Computed values

According to DFT-PBE, L12 Fe3Pd (Pm-3m) (remark: without LO-TO splitting) has a top optical phonon of 293 cm⁻¹.
According to DFT-PBE, rock-salt AgCl (Fm-3m) (remark: without LO-TO splitting) has a top optical phonon of 92 cm⁻¹. Experiment gives it a highest zone-centre phonon of 119 cm⁻¹ (25 K, far-infrared reflection).
According to DFT-PBEsol, Au2Hf (I4/mmm) (remark: without LO-TO splitting) has a top optical phonon of 149 cm⁻¹.
At the DFT-PBE level, SnPdZr (F-43m) (+1.5% biaxial strain in the (111) plane) (remark: without LO-TO splitting) shows a top optical phonon of 188 cm⁻¹.
According to SevenNet-0 (machine-learned potential), mercury(II) phosphide (Pn-3m) (remark: without LO-TO splitting) has a top optical phonon of 164 cm⁻¹.
According to DFT (LDA), B2 ZnY (Pm-3m) (-2% biaxial strain in the (111) plane) (remark: without LO-TO splitting) has a top optical phonon of 167 cm⁻¹.
According to DFT-PBEsol, RuGe2 (Fm-3m) (on the lattice of RuCu2) (remark: without LO-TO splitting) has a top optical phonon of 233 cm⁻¹.
According to EAM (force field), AlAuCu2 (Fm-3m) (at 5 GPa) (remark: without LO-TO splitting) has a top optical phonon of 269 cm⁻¹.
At the PET-OMat-S (machine-learned potential) level, Ta2NbCN2 (Imm2) (remark: without LO-TO splitting) shows a top optical phonon of 710 cm⁻¹.
At the PET-OMat-S (machine-learned potential) level, Zr4SiGe3 (Pmm2) (remark: without LO-TO splitting) shows a top optical phonon of 324 cm⁻¹.
According to MACE-MPA-0+D3(BJ) (machine-learned potential), Ga2Al2PSb3 (Pm) (remark: without LO-TO splitting) has a top optical phonon of 408 cm⁻¹.
According to MACE-MPA-0 (machine-learned potential), Sn2ZrPb3O9 (Cmm2) (remark: without LO-TO splitting) has a top optical phonon of 697 cm⁻¹.